Simulation summary

compound; space group; functional; remark; result; observed
In4GeS3; I4/mmm; DFT (PBEsol); -; formation energy from the elements -0.4 eV atom⁻¹; -
LaAs2; P21/m; DFT (PBEsol); -; "ρ 6.815 g/cm^3; average nearest-neighbor distance 2.854 angstrom; lattice parameter along the a axis 4.140 angstrom; b 4.131 angstrom; lattice constant c 8.477 angstrom; conventional unit cell angle β 104.0 deg"; LaAs2 (high-temperature LaAs2 type (above 750 C), C2/c): density 6.389 g/cm³ (B2/b setting, gamma = 135.16 deg, X-ray diffraction)
Rb3AuSeS; R3c; PET-OMAD-S (machine-learned potential); -; bulk elastic modulus 17 GPa; -
BaCdOPo; P63mc; DFT (PBEsol); -; "elastic stiffness constant C13 23.43 GPa; elastic stiffness constant C33 50.10 GPa; elastic stiffness constant C44 17.44 GPa; VRH Poisson's ratio 0.309; speed of sound (longitudinal, polycrystalline) 3.015 km s⁻¹; S-wave velocity of the polycrystalline material 1.584 km s⁻¹"; -
Cd4LaY; F-43m; r2SCAN meta-GGA; -; electron-phonon resistivity at 300 K 51 uOhm cm; -
HfAs; P4/nmm; r2SCAN meta-GGA; doubtful; volume 20 Å³ per atom; -
Ga2S2Se; I41md; GW (G₀W₀@PBE); -; calculated E_gap 3.7 eV; -
In2Se3; Cm; r²SCAN+D3(BJ)-ATM; -; volume 26 Å³ per atom; In2Se3 (R-3m): volume 27.85 Å³/atom (diffraction)